Calculated properties

According to PET-OMAD-S (machine-learned potential), Zn3Pd2Sc3 (space group P-62m, #189) has an atomic volume of 17.5 Å^3/atom.
According to r2SCAN, SnNiSc (space group F-43m, #216) has an atomic volume of 19.2 Å^3/atom. Experiment gives SnNiSc (Pnma) a volume of 18.03 Å³/atom (diffraction).